Simulation summary

rhombohedral CrCl3 in R-3, -1.5% uniaxial strain along [11-20]
functional: r2SCAN+rVV10
net magnetic moment μ: 0.8 Bohr magnetons per atom
experimental value: unstrained CrCl3 (R-3): saturation moment per atom 0.72 μB (in a saturating field, magnetometry)

Pb4 S3 Se2 Sn1 in I4mm, uniaxially strained by +0.5% along [100]
functional: PBEsol
V/N: 26 Å^3/atom

Al2 Ga1 In1 Sb4 in P$\bar{4}$m2, uniaxially strained by +1% along [110]
functional: PBE
average Poisson strain: -0.314 %

O6 Pb1 Sr2 Zr1 in P4/mmm
functional: PBE
calculated density: 6.285 g/cm3
mean NN distance: 2.268 Å
lattice parameter a: 4.230 Å
c-axis lattice parameter: 8.413 Å
mean bond length between the Zr site and its 6 nearest neighbours: 2.095 Å

Co2 Mg1 S2 Sn2 in C2/m
functional: PET-OMat-S (machine-learned potential)
lowest zone-center optical phonon frequency (negative if imaginary): -48.00 cm^-1

Co1 Fe2 Ga1 in Fm$\bar{3}$m
functional: PBEsol
E$_f$: -0.1 eV/atom

Hf1 N2 Zr1 in P4/mmm, +1.6% biaxial strain in (001), no Poisson relaxation
functional: PBE
remark: without LO-TO splitting
highest phonon wavenumber at q = 0 (without LO–TO splitting): 483 cm^-1

WTaO4 in P-421m
functional: PET-OMat-S (machine-learned potential)
remark: doubtful: it relaxed to a cell whose proportions differ from the given one's by over 8%
lowest zone-center optical phonon frequency (negative if imaginary): 108.1 cm^-1

Co1 F6 Ni2 in P4$_2$/mnm
functional: PBE+U
max. atomic spin moment m$_s$: 2.790 Bohr magnetons

Ti4S7Te in Pm, +2% biaxial strain in the (001) plane
functional: PBE+D3(BJ)
V/N: 20 Å^3/atom

S3 Zr1, 2D sheet
functional: HSEsol
computed minimum vertical band gap: 1.973 eV

rock-salt NaBr in Fm$\bar{3}$m
functional: HSE06
computed minimum vertical band gap: 5.198 eV
experimental value: band gap 7.1 eV